Calculated properties

[PBE] TiTaSi₂ (Immm, No. 71), (100) facet, 8.9 Å slab (remark: doubtful): density of states within about 0.2 eV of the Fermi level = 0.718 states/eV per atom
[SevenNet-l3i5 (machine-learned potential)] SiTiN₂ (R3̄m, No. 166): volume = 8.2 Å³/atom
[r²SCAN] FeB-type hafnium monosilicide, (100) facet, 10.3 Å slab (remark: doubtful: it includes the strain energy of another functional's geometry): surface energy = 2.58 J/m2
[PBE+D3(BJ)] wurtzite copper(I) chloride, (112̄0) facet, 7.4 Å slab: calculated smallest direct gap = 1.413 eV; vs expt.: bulk CuCl (F-43m): band gap 3.4 eV (4 K)
[PBE] InPbTe₂ (R3̄m, No. 166), substitutional chlorine on the tellurium site, x_Cl = 12.5%: density of states within about 0.4 eV of the Fermi level = 0.434 states/eV per atom
[PBEsol] ferroelectric lithium niobate, (112̄0) facet, 10.3 Å slab: mean distance to the nearest neighbour = 1.877 Å, distance between the film's outermost nuclei = 9.611 Å, shortest distance between two atoms = 1.766 Å
[PET-OMat-S (machine-learned potential)] copper gallium sulfide (CuGaS₂) (P4/mmm, No. 123), neutral copper-on-sulfur antisite (next to 2 Cu and 4 Ga), 32-atom cell, μi = μi(pure element): formation energy = 1.80 eV
[LDA] Ge2SSe (Pmc21), sheet, 2 layers: calculated band gap = 0.95 eV; vs expt.: bulk Ge2SSe (alloy, Pnma): band gap 1.38 eV (polarised absorption and photoreflectance)
[PBE0@PBE] GeSiO₄ (C222₁, No. 20), (110) facet, 10.0 Å slab: calculated smallest direct gap = 6.607 eV
[PBEsol] zinc germanium nitride (ZnGeN₂) (R3m, No. 160), (112̄0) facet, 4.8 Å slab: surface energy = 1.46 J/m2
[LDA] Pb2CGe (R3m), N substituting for C, 1 in 7: density of states within about 0.4 eV of the Fermi level = 0.342 states/eV per atom
[LDA] AlFeCo₂ (P4/mmm, No. 123), substitutional molybdenum on the iron site, x_Mo = 25%: density of states within about 0.4 eV of the Fermi level = 0.852 states/eV per atom, spin polarisation near the Fermi level = -20.78 %, net spin moment of the cell = 15.24 μB, largest spin moment on one atom = 2.576 μB